Cd₁₆Zn₁₆OTe₃₁ in Cmm2 | a learned potential, on a structure that the potential relaxed and DFT didn't | V_MLIP (MLIP-relaxed geometry, not DFT-relaxed): 30.19 Å³ per atom | MLIP formation energy (MLIP-relaxed structure, no DFT relaxation): -0.559 eV/atom | MLP-predicted formation energy with respect to competing phases for a structure relaxed by the MLP only, without DFT: 36 meV per atom
WMn2Be in Fm-3m | DFT (PBEsol) | magnetic moment per atom: 0.48 μB/atom
MoFe₃B₄ (molybdenum iron boride) in Pmmn | DFT (r2SCAN) | shear modulus G: 173 GPa | Young's modulus: 420 GPa
KSn₂I₄Cl(130) surface in Cmcm | DFT (r2SCAN) | surface energy per unit area: 0.05 J/m^2
Ti₂AgC (titanium silver carbide) in R3̄m | DFT (r2SCAN) (remark: the magnetic order is undecided) | magnetic moment per atom: 0.15 μB/atom
Ti₄SiB₇ in Pmmm | DFT (PBEsol) | magnetic moment per atom: 0.00 μB/atom
InAl₂Cl₇ (indium aluminum chloride) in C2, (010) slab | DFT (r2SCAN) | surface energy per unit area: 0.06 J/m^2
tetragonal LiMnO2 in I41/amd | hybrid DFT (HSE06) | V/N: 9.2 Å³ per atom [expt.: volume = 9.22 Å³/atom (diffraction)]
RbInTeSe in Ima2 | r2SCAN+rVV10 | magnetic moment per atom: 0.00 μB/atom
Li₂ZnGeO₄ (lithium zinc orthogermanate) in Pc | DFT (r2SCAN) | E_b (hydrogenic donor): 173.11 meV | orbit radius of a donor electron in the hydrogenic model: 6.4 Å | static dielectric constant for point-charge screening: 6.6
Y₂Ni₁₂P₇ (yttrium nickel phosphide) in P6̄ | r2SCAN+rVV10 | density: 7.18 g/cm^3 | formation energy with respect to competing phases: -15 meV per atom | E_coh: 5.23 eV/atom | DOS(E_F): 0.47 per eV per atom
Cu₁₆Cd₈RuSi₇Te₈S₂₄(001) surface in Cm | DFT (r2SCAN) | surface energy per unit area: 0.40 J/m^2
Sc2Te3 in P21/m | r2SCAN+rVV10 | bulk modulus K: 35 GPa
NaLa₂Sb₂Se₂I(001) surface in P4/nmm | r2SCAN+rVV10 | surface energy per unit area: 0.20 J/m^2
LaNb₃O₉ (lanthanum niobium oxide) in C2/m | hybrid DFT (HSE06) | calculated band gap with SOC: 3.24 eV [expt.: LaNb3O9 (perovskite): band gap = 3.22 eV]
W₂Co₃Ge (tungsten cobalt germanide) in P6₃/mmc, (101̄3) slab, without spin polarization | DFT (PBEsol) | surface energy per unit area: 2.87 J/m^2
Mo₂Ni₂₁B₇ (molybdenum nickel boride) in Fm3̄m, (111) slab | DFT (r2SCAN) | surface energy per unit area: 2.27 J/m^2
Ta-Ni-Pd compound Ta₇Ni₁₈Pd₃ in P2₁/m | DFT (r2SCAN) | formation energy per atom: -0.32 eV/atom
In2Zr6P3S6 in P63/m | DFT (r2SCAN) | V/N: 22.2 Å³ per atom
Hf-Ga compound Hf₅Ga₃ in P6₃/mcm | DFT (r2SCAN) | V/N: 19.5 Å³ per atom [expt.: volume = 19.48 Å³/atom (diffraction)]
NbOsSb (niobium osmium antimonide) in Pnma | DFT (r2SCAN) | density: 12.37 g/cm^3 | formation energy with respect to competing phases: 461 meV per atom | E_coh: 5.63 eV/atom | DOS(E_F): 0.39 per eV per atom
Zn4GaAlAs2Se4 in Pmm2 | DFT (r2SCAN) | E_b (hydrogenic donor): 15.3 meV | orbit radius of a donor electron in the hydrogenic model: 45.1 Å | static dielectric constant for point-charge screening: 10.4
Rb₂HfSI₄ in P4/mmm | r2SCAN+rVV10 | formation energy per atom: -1.50 eV/atom
Pb₁₅CrS₃₂ (lead chromium sulfide) in I4 | hybrid DFT (HSE06) (remark: the magnetic order is undecided) | magnetic moment per atom: 0.08 μB/atom
Fe₃CoB₈ (iron cobalt boride) in Pm | DFT (r2SCAN) | magnetic moment per atom: 0.08 μB/atom
CuTaO₃ (copper tantalum oxide) in R3̄c | DFT (r2SCAN) | V/N: 11.0 Å³ per atom
AlTi₄Ge₂AsO₁₆ in Pmma | DFT (r2SCAN) | V/N: 9.8 Å³ per atom
SrCuN in P4/mmm | a learned potential, on slabs that it relaxed and DFT didn't | ⟨γ⟩_Wulff (MLIP-relaxed slabs, not DFT-relaxed): 0.96 J/m^2 | percentage area of the dominant form in the equilibrium habit, from slabs optimised with a machine-learned interatomic potential and not DFT: 31 % | flatness of the equilibrium crystal shape from slabs relaxed with a machine-learning potential rather than DFT: 1 | equilibrium morphology elongation (slabs optimised with an ML potential, not with DFT): 1.15 | equilibrium morphology sphericity (slabs optimised by ML potential, not by DFT): 0.95
Sc₁₅Ru₈Pt₈Si (scandium ruthenium platinum silicide) in F4̄3m, (211) slab | DFT (r2SCAN) | surface energy per unit area: 2.01 J/m^2
CsSc₂ThAsTe₃ in R3m | DFT (r2SCAN) | formation energy per atom: -1.43 eV/atom
YAl₃S₆ (yttrium aluminum sulfide) in P4/ncc | DFT (r2SCAN) | calculated band gap: 3.27 eV
WAlSi in Fdd2 | DFT (r2SCAN) | magnetic moment per atom: 0.00 μB/atom